{"compound": "BaSrZr2O6", "space_group": "Amm2, orthorhombic", "system": "Amm2 starting geometry", "method": "GGA-PBE", "average electronic part of the relative permittivity": 4.723, "long-wavelength refractive index n∞ averaged over polarisation directions": 2.173}
{"compound": "cubic strontium stannate", "space_group": "Pm-3m, cubic", "system": "[001] axis strained uniaxially by -2%", "method": "PET-MAD-S 1.6+D3(BJ) (machine-learned potential)", "E(ε) − E(0) [meV atom⁻¹]": 5.327, "stress along the uniaxial loading direction (positive for tension) [GPa]": -6.591}
{"compound": "SnSi5", "space_group": "P21/m, monoclinic", "system": "+1% (001) biaxial strain", "method": "r²SCAN", "lattice constant a [angstrom]": 5.681, "lattice parameter b [angstrom]": 4.010, "c lattice constant [angstrom]": 11.89, "density [g/cc]": 3.178, "⟨dNN⟩ [angstrom]": 2.392, "distance from silicon to the closest atom in its first coordination shell [angstrom]": 2.345}
{"compound": "Zn2Hg6SeSTe6", "space_group": "R3m", "method": "GGA-PBEsol", "average volume per atom [Å3/atom]": 30.9}
{"compound": "α-quartz silica", "space_group": "P3121, trigonal", "system": "[0001] axis strained uniaxially by -1%", "method": "non-SCC DFTB (tight binding)", "E(ε) − E(0) [meV atom⁻¹]": 0.253, "stress along the uniaxial loading direction (positive for tension) [GPa]": -0.676}
{"compound": "Cu2InScO4", "space_group": "P2/m", "method": "PBE0", "calculated minimum direct band gap [eV]": 3.593}
{"compound": "CaCdO2", "space_group": "P4/mmm, tetragonal", "method": "SCAN", "calculated band-gap energy [eV]": 0.89, "expt.": "Cd0.5Ca0.5O (alloy, Fm-3m): optical gap 2.83 eV"}
{"compound": "AgAlNCl", "space_group": "R3m, rhombohedral", "method": "PBE+D3(BJ)", "lattice constant a [angstrom]": 3.804, "c lattice constant [angstrom]": 18.55, "density [g/cc]": 3.950, "⟨dNN⟩ [angstrom]": 2.065}
{"compound": "Y2InVO7", "space_group": "Cm, monoclinic", "method": "GGA-PBEsol", "remark": "doubtful", "directionally averaged hole effective mass (harmonic mean) [m_e]": 3.594}
{"compound": "Cd3Se2S", "space_group": "Imm2, orthorhombic", "method": "PET-OMAD-S (machine-learned potential)", "average volume per atom [Å3/atom]": 27.0}
{"compound": "ordered AlP0.8As0.2", "space_group": "I-4, tetragonal", "system": "[001] axis strained uniaxially by -1.2%", "method": "PET-MAD-S 1.6 (machine-learned potential)", "average volume per atom [Å3/atom]": 20.9}
{"compound": "La2Au2MgSn", "space_group": "P3m1", "method": "PET-OMat-S (machine-learned potential)", "C44 [GPa]": 23.07, "isotropic Poisson ratio (VRH)": 0.381, "vL (polycrystal) [km/s]": 3.000, "vt (polycrystal) [km/s]": 1.316, "Debye temperature from elastic wave velocities [K]": 147.9}
{"compound": "MnS", "space_group": "P63/mmc", "system": "on the lattice of NiS", "method": "GGA-PBEsol", "magnetic moment [Bohr magnetons per atom]": 1.03}
{"compound": "indium", "space_group": "P63/mmc, hexagonal", "system": "input structure in space group P63/mmc", "method": "GGA-PBEsol", "bulk modulus B0 [GPa]": 44, "expt.": "In (tetragonal, I4/mmm): bulk modulus 41.1 GPa (298 K)"}
{"compound": "rock-salt HfC", "space_group": "Fm-3m", "method": "SCAN", "remark": "doubtful: it includes the strain energy of another functional's geometry", "formation energy per atom [eV/atom]": -1.09, "expt.": "formation enthalpy -219 kJ/mol (NaCl type)"}
{"compound": "WSSe", "space_group": "Cm", "system": "+1.5% uniaxial strain along [010]", "method": "vdW-DF-cx", "conduction-band effective mass [m_e]": 0.51}
{"compound": "titanium orthosilicate", "space_group": "I41md, tetragonal", "system": "-1.5% (100) biaxial strain", "method": "GGA-PBE", "directionally averaged hole effective mass (harmonic mean) [m_e]": 1.671, "E(ε) − E(0) [meV atom⁻¹]": 8.453, "avg. in-plane stress (+ = tension) [GPa]": -9.787}
{"compound": "magnesium metastannate", "space_group": "Pm-3m, cubic", "method": "GW (G₀W₀@PBE)", "calculated band-gap energy [eV]": 2.29, "expt.": "MgSnO3 (phase not stated): optical gap 3.38 eV (film, direct allowed, spray-deposited from 1:1 Mg:Sn solution, annealed at 500 C, Tauc plot)"}
{"compound": "bismuth scandate", "space_group": "P4mm, tetragonal", "method": "GGA-PBEsol", "lattice constant a [angstrom]": 3.802, "c lattice constant [angstrom]": 4.928, "density [g/cc]": 7.038, "⟨dNN⟩ [angstrom]": 2.057, "distance from scandium to the closest atom in its first coordination shell [angstrom]": 1.932, "maximum distance from Sc to its first-shell neighbors [angstrom]": 2.053}
{"compound": "Ir3AgCu4Al8", "space_group": "Cm", "system": "+1% biaxial strain in the (100) plane, other dimensions held", "method": "PET-OMAD-S (machine-learned potential)", "E(ε) − E(0) [meV atom⁻¹]": 2.898, "avg. in-plane stress (+ = tension) [GPa]": 3.068}
{"compound": "MnCu3", "space_group": "Cmmm", "method": "SevenNet-0 (machine-learned potential)", "remark": "not the ground state", "bulk modulus B0 [GPa]": 75}
{"compound": "cubic barium stannate", "system": "under 6 GPa", "method": "rigid-ion Morse (force field)", "average volume per atom [Å3/atom]": 13.5, "expt.": "BaSnO3 (Pm-3m) at ambient pressure: volume 13.87 Å³/atom (diffraction)"}
{"compound": "double perovskite strontium magnesium tungstate", "space_group": "I4/m, tetragonal", "system": "[001] axis strained uniaxially by +0.8%", "method": "GGA-PBEsol", "E(ε) − E(0) [meV atom⁻¹]": 0.425, "stress along the uniaxial loading direction (positive for tension) [GPa]": 1.531}
{"compound": "indium(III) telluride", "space_group": "Imm2, orthorhombic", "method": "PBE+D3(BJ)", "lattice constant a [angstrom]": 4.370, "lattice parameter b [angstrom]": 13.10, "c lattice constant [angstrom]": 6.160, "density [g/cc]": 5.768, "⟨dNN⟩ [angstrom]": 2.788, "shortest In nearest-neighbor distance [angstrom]": 2.754, "expt.": "In2Te3 (F-43m): density 5.75 g/cm³"}